PBEsol predicts that zinc-blende InP in F-43m (+2.4% biaxial strain in the (001) plane) has a lowest optical phonon at the zone centre (negative if imaginary) of 284.2 cm⁻¹. PBEsol predicts that hexagonal diamond Si in P63/mmc (+0.5% uniaxial strain along [1-100]) has a lowest optical phonon at the zone centre (negative if imaginary) of 94.24 cm⁻¹. PBEsol gives a 2D sheet of Hf2VSe6 (isotropic in-plane strain of +1.2%) (remark: doubtful) a net moment of 0.00 μB per atom. r²SCAN gives TiPd2Cd in P4/mmm, tetragonal (remark: doubtful: it includes the strain energy of another functional's geometry) an energy of formation of -0.53 eV per atom. r²SCAN predicts that Ni2Al in P-3m1 has a density of states within about 0.2 eV of the Fermi level of 0.561 states/eV per atom. r²SCAN predicts that LuAlHfO5 in Amm2, orthorhombic (external pressure of 4 GPa) has a volume of 12.7 Å³ per atom. SevenNet-0+D3(BJ) (machine-learned potential) predicts that ScPb2TaO6 in Amm2 (+1.5% biaxial strain in the (100) plane) has an energy relative to the unstrained cell of 3.354 meV/atom and a mean in-plane stress, positive in tension of 2.448 GPa. r²SCAN predicts that Ge4S3Se in C2/m has a theoretical band gap of 0.00 eV. r²SCAN gives In2TeS in Fmmm (-0.8% uniaxial strain along [001]) a longest distance from S to its first shell of neighbours of 2.504 Å and a mean transverse strain of 0.196 %. LDA gives ScSn3Ge4 in Pm-3m (remark: without LO-TO splitting) a top optical phonon of 213 cm⁻¹. PET-OMAD-S (machine-learned potential) gives ordered GaTe0.5Se0.5 in Fmmm, orthorhombic (under biaxial strain of +0.5% in the (001) plane) a volume of 24.6 Å³ per atom. r2SCAN+rVV10 gives GeSSe in P3m1, trigonal ([1-100] axis strained uniaxially by -0.5%) a theoretical smallest direct gap of 1.080 eV. PBEsol predicts that ordered Mg0.75Zn0.25O in P4/mmm, tetragonal (remark: without LO-TO splitting) has a top optical phonon of 602 cm⁻¹. PBEsol predicts that W3Ti in Cmmm, orthorhombic (same cell size and shape as W3Mo) has a theoretical band gap of 0.00 eV. PET-OMat-S (machine-learned potential) gives a sheet of NbSe2 (-0.5% biaxial strain in its plane) an energy relative to the unstrained cell of 0.508 meV/atom and a mean in-plane stress, positive in tension of -0.477 N/m. LDA predicts that HfZrTiN3 in P-3m1, trigonal (P-3m1 configuration, 33% heteroatomic pairs) (remark: doubtful: it includes the strain energy of another functional's geometry) has an energy relative to the P3m1 order of 0.655 meV/atom. PBE+U predicts that V2AsO5 in I4_1/amd, tetragonal has a volume of 12.8 Å³ per atom. PBE gives Tl2ZnTiS4 in C2/m, monoclinic a lattice constant a of 14.87 Å, a lattice constant b of 3.607 Å, a lattice constant c of 6.685 Å, a density of 6.069 g/cm³, a mean distance to the nearest neighbour of 2.588 Å and a β of the conventional cell of 97.08 °. PBEsol predicts that Ta2NbWMo2 in Cmm2, orthorhombic (under biaxial strain of +1% in the (100) plane) has a volume of 16.6 Å³ per atom. vdW-DF-cx gives CuPbO2 in P4mm, tetragonal (remark: doubtful: it relaxed to a cell whose proportions differ from the given one's by over 8%) an energy of formation of -0.94 eV per atom. PET-OMAD-S (machine-learned potential) predicts that ordered Ta0.5Nb1.5AsBi in Cm, monoclinic has a bulk modulus of 136 GPa. RPBE predicts that Nb2Se5 in I4/mmm (at 3 GPa) has a volume of 38.4 Å³ per atom. MACE-MPA-0 (machine-learned potential) predicts that Cu3CoSb2 in P4mm, tetragonal has a shear modulus (Hill average) of 33.47 GPa, a Young's modulus (Hill average) of 90.85 GPa, an elastic constant C11 of 134.9 GPa, an elastic constant C12 of 89.25 GPa, an elastic constant C13 of 90.97 GPa and an elastic constant C33 of 142.3 GPa. r²SCAN gives rhombohedral Bi2Se3 in R-3m a theoretical smallest direct gap of 0.396 eV. As measured, it has a band gap of 0.2 eV (trigonal layered, optical measurement). LDA predicts that bcc Fe in Im-3m has a net moment of 2.20 μB per atom. When it is measured, the saturation moment per atom is 2.22 μB (ground state). PBEsol+U gives La2TiCoO6 in Fm-3m, cubic a density of states within about 0.2 eV of the Fermi level of 0.462 states/eV per atom, a spin polarisation near the Fermi level of -100 % and a largest spin moment on one atom of 2.678 μB. In experiments on La2TiCoO6 (P21/c), the ordered moment is 2.88 μB (for Co, 1.5 K, neutron powder diffraction). r²SCAN predicts that a sheet of MoReTe4 (remark: doubtful: it includes the strain energy of another functional's geometry) has an energy of formation of -0.09 eV per atom. PBEsol gives TaWMoP3 in Amm2, orthorhombic a density of states within about 0.2 eV of the Fermi level of 0.423 states/eV per atom. PBEsol predicts that Zr3Ge3N8 in R3, rhombohedral (under biaxial strain of -2% in the (0001) plane) (remark: doubtful) has a hole mass (harmonic mean over directions) of 1.639 m_e. PET-OMat-S (machine-learned potential) predicts that ordered Cs0.5K0.5Br in P-3m1, trigonal (under biaxial strain of -0.75% in the (0001) plane) has a lowest optical phonon at the zone centre (negative if imaginary) of 48.73 cm⁻¹. r²SCAN gives Ta2Nb3C2N3 in Amm2 a density of states within about 0.2 eV of the Fermi level of 0.483 states/eV per atom. PBE predicts that a sheet of WNbS3Se (+1.5% uniaxial strain in its plane, at right angles to a shortest lattice vector, other dimensions held) (remark: doubtful) has a work function of 5.84 eV.